Computed values

1. cubic aluminium nitride (F4̄3m), at 3 GPa: GGA-PBE volume 10.5 Å³/atom; vs expt.: AlN (P63mc) at ambient pressure: volume = 10.43 Å³/atom (diffraction)
2. orthorhombic ferrous sulphate (Pnma): PBE+U volume 12.4 Å³/atom; vs expt.: volume = 11.81 Å³/atom (293 K, diffraction)